* half-Heusler TaFeSb: PBEsol bulk modulus 193 GPa
* rhombohedral ordered Sc0.5In0.5N (R3m), pressure: 10 GPa: PBEsol volume 14 Å³ per atom
* antiperovskite Sc3InN (Pm-3m): r2SCAN density of states within about 0.2 eV of the Fermi level 0.473 states/eV per atom, Drude plasma energy (mean over directions) 2.953 eV, resistivity times mean free path, ρλ (mean over directions) 20.03 10⁻¹⁶ Ω m²
* rutile MgF2, +2% axial strain along [001] at fixed cross-section: PBEsol mean electron effective mass 0.52 electron masses
* galena (PbS), (111) biaxial strain, ε = -1.5%: PBEsol (remark: without LO-TO splitting) highest zone-center phonon frequency 87 cm⁻¹ [measured: unstrained PbS (Fm-3m): highest zone-centre phonon 65.04 cm⁻¹ (300 K, zone-centre TO phonon)]
* cubic HfRh3 (Pm-3m), (001) biaxial strain, ε = -3.6%: PBEsol resistivity times mean free path, ρλ (in the basal plane) 6.650 10⁻¹⁶ Ω m², resistivity times mean free path, ρλ (along c) 7.444 10⁻¹⁶ Ω m², energy relative to the unstrained cell 48.01 meV/atom, mean in-plane stress, positive in tension -15.19 GPa
* L12 TiPd3, uniaxial strain ε = +0.8% along [001]: SevenNet-0 (machine-learned potential) volume 15 Å³ per atom [measured: unstrained TiPd3 (Pm-3m): volume 13.94 Å³/atom (diffraction)]
* sphalerite (ZnS), ε_biax = +2% in the (001) plane, all other strains zero: AM05 calculated band gap 2.0 eV [measured: unstrained ZnS (zinc blende, F-43m): band gap 3.68 eV (direct, bulk)]
* WAs (I41md): PBEsol bulk modulus 222 GPa
* NaCl: PBEsol shear modulus (Hill average) 15.64 GPa, Young's modulus (Hill average) 39.25 GPa, elastic constant C11 56.99 GPa, elastic constant C12 11.46 GPa, elastic constant C44 12.12 GPa [measured: shear modulus 14.5 GPa (rock salt, 300 K, Hill average of measured single-crystal elastic constants, Brillouin scattering), Young's modulus 40 GPa (rock salt), C11 48.7 GPa (single crystal, 298 K, adiabatic), C12 13 GPa (rock-salt, 298 K), C44 12.8 GPa (B1 rocksalt, 300 K, earlier experiment)]
* TaAu3 (Fm-3m): PW91 (remark: doubtful: the cell and its end members may not have kept one structure) energy of mixing from Ta and Au in the Im-3m structure 33.56 meV/atom
* rhombohedral NaTlO2 (R-3m), (0001) biaxial strain, ε = -2%: PBEsol (remark: without LO-TO splitting) highest zone-center phonon frequency 438 cm⁻¹
* A15 Mo3Ga (Pm-3n): r2SCAN density of states within about 0.2 eV of the Fermi level 0.441 states/eV per atom
* trigonal ordered Ga0.5Al0.5P (P3m1), +2% axial strain along [0001] at fixed cross-section: PET-OMat-S (machine-learned potential) energy relative to the unstrained cell 4.305 meV/atom, uniaxial stress, positive in tension 3.266 GPa
* D022-TiGa3, (001) biaxial strain, ε = +1%: PBEsol density of states within about 0.2 eV of the Fermi level 0.379 states/eV per atom, mean Fermi velocity 5.280 10⁵ m/s, Drude plasma energy (mean over directions) 4.549 eV, Drude plasma energy (in the basal plane) 4.692 eV, Drude plasma energy (along c) 4.250 eV, resistivity times mean free path, ρλ (mean over directions) 14.41 10⁻¹⁶ Ω m²
* CaNi2P2 (I4/mmm): PBEsol elastic constant C33 237.6 GPa, elastic constant C44 95.52 GPa, Poisson's ratio (Hill average) 0.243, longitudinal speed of sound in a polycrystal 6.752 km/s, transverse speed of sound in a polycrystal 3.935 km/s, elastic Debye temperature 541.3 K